Calculated properties

Within r2SCAN, Ru2CoAgAl6 (Amm2) (at 15 GPa) is found to have a volume of 12.7 Å³/atom.
Within MS-PBEl, HfSi (Fm-3m) is found to have a volume of 19.0 Å³/atom. When HfSi (Pnma) is measured, the volume is 16.97 Å³/atom (diffraction).